Simulation summary

Formula, Symmetry, Case, Theory, Remark, Result, experimental value
Rb2U3O8(TeO3)2, P-1, -, r²SCAN, -, volume 18.1 Å3/atom, volume 17.52 Å³/atom (diffraction)
Sb8Se3S9, P-1, Mg_i, "the study of a defect (r2SCAN+rVV10, against HSE06's band edges)", -, "ΔEf of the defect at midgap under optimal growth conditions for its formation 1.12 eV; ΔEf of the interstitial (EF at mid-gap, μ of the pure element) -1.75 eV", -
NaTi(CO3)(PO4), P21, -, r2SCAN+rVV10, -, volume 13.1 Å3/atom, -
Na3GdI2Br4, P2_1/c, (011)-oriented surface, r²SCAN, -, surface energy γ 0.16 J/m^2, -
Al2Ge2O7, C2/c, -, HSE06, -, calculated Eg (direct) 5.69 eV, -
orthorhombic SiP2, Pbam, -, r2SCAN+rVV10, -, shear modulus 19 GPa; tensile modulus 45 GPa, -
HfCu2, I4/mmm, -, r²SCAN, -, density 11.40 g cm⁻³; energy relative to the most stable decomposition products 60 meV/atom; cohesive energy (E_coh) 4.84 eV/atom; Fermi-level density of states 0.47 per eV per atom, -
Nd8Cr7IrO24, P-1, -, r2SCAN+U, -, compression modulus 196 GPa, -
MgHgTe2, R3m, interstitial C, "the study of a defect (r2SCAN+rVV10, against HSE06's band edges)", -, "ΔEf of the defect at midgap under optimal growth conditions for its formation 4.80 eV; ΔEf of the interstitial (EF at mid-gap, μ of the pure element) 4.80 eV", -
BaCuSb, P63/mmc, -, r²SCAN, -, magnetic moment per atom 0.00 μB/atom, -
SrLaTa2O3N3, P1, -, r2SCAN+rVV10, -, density 8.60 g cm⁻³; energy relative to the most stable decomposition products 44 meV/atom; cohesive energy (E_coh) 7.06 eV/atom, -
Al2MoO6, Pbcn, -, r2SCAN+U, -, volume 9.4 Å3/atom, -
Mg5O4(OH)2, R-3m, -, HSE06, -, calculated Eg (direct) 6.26 eV, -
TlNb6Se8, P-3, -, r2SCAN+rVV10, -, volume 20.5 Å3/atom, -
Magnéli phase V4O7, -, -, r2SCANh, -, site magnetic moment (max.) 1.44 μ_B; spontaneous magnetization 0.63 T; min(E_non-FM) − EFM 2 meV per magnetic atom, -
pyrochlore Lu2Ti2O7, Fd-3m, -, HSE06, -, formation energy from the elements -3.45 eV/atom, -
CsDyCdSe3, Cmcm, neutral Va_Se, HSE06, 4f moments left out, ΔM_tot per vacancy 0.00 μ_B, -
L21 Cu2ZrAl, -, -, r²SCAN, -, volume 14.9 Å3/atom, -
CaAg3Ga2, Cmmm, neutral Va_Ca, r²SCAN, -, ΔM_tot per vacancy 0.00 μ_B, -
HfIrCu, Cmcm, (113)-oriented surface, r²SCAN, -, surface energy γ 2.09 J/m^2, -
Hf2BBi, P63/mmc, -, r2SCAN+rVV10, -, compression modulus 122 GPa, -
Hg2BeTe3, Cc, -, HSE06, -, calculated Eg (direct) 1.10 eV; bandgap calculated with spin–orbit coupling (SOC) 0.82 eV, -
Ba3Nb5O15, P4/mbm, -, "r2SCAN, harmonic", -, "softest optical mode frequency at the Γ point (r2SCAN, negative for an unstable mode) -62 cm⁻¹; highest zone-centre mode frequency from r²SCAN, neglecting LO–TO splitting 810 cm⁻¹; lowest cell-doubling phonon frequency (r2SCAN, negative if imaginary) -62 cm⁻¹; frequency of the most unstable phonon mode from r2SCAN (negative, or 0 if all modes are stable) -62 cm⁻¹; highest frequency in the r²SCAN phonon dispersion 865 cm⁻¹", -
PdCu5Ga2, Pbam, -, r²SCAN, -, compression modulus 155 GPa, -
ZnSc2O4, Fd-3m, -, r2SCAN+rVV10, -, formation energy from the elements -3.23 eV/atom, -
Ag7CuMg16Ga8Te32, I-42m, -, HSEsol, -, bandgap calculated with spin–orbit coupling (SOC) 1.85 eV; density 4.86 g cm⁻³; energy relative to the most stable decomposition products 15 meV/atom, -
pseudobrookite-type Sc2TiO5, -, -, r²SCAN, -, volume 12.5 Å3/atom, -
In6Se7, P2_1/m, -, HSE06, -, calculated energy band gap 0.42 eV, "band gap 0.77 eV (20 K, microtransmittance)"
brannerite-type MnV2O6, -, -, r2SCAN+rVV10, -, formation energy from the elements -2.50 eV/atom, "formation enthalpy -477.9 kcal/mol (powder, 298.15 K, from the elements, solution calorimetry)"
Hf4TiN5, R-3m, (10-110) surface, RPBE, -, RPBE ΔE_ads(*H) -0.48 eV; ΔE_ads(OH) at the RPBE level -1.72 eV; RPBE adsorption energy of H relative to that of OH 1.24 eV, -
Bi2WO6, Aea2, "(110)-oriented surface, atoms: as cut, against: InP", "HSE06, as a correction to r2SCAN", -, ionization potential from the HSE06 hybrid functional 6.30 eV; HSE06 electron affinity 2.74 eV, -
Ag2CdSnTe4, I-42m, -, "r2SCAN+rVV10, for its lowest face", -, γs 0.30 J/m^2; ionisation energy (IE) for this crystal face 5.20 eV, -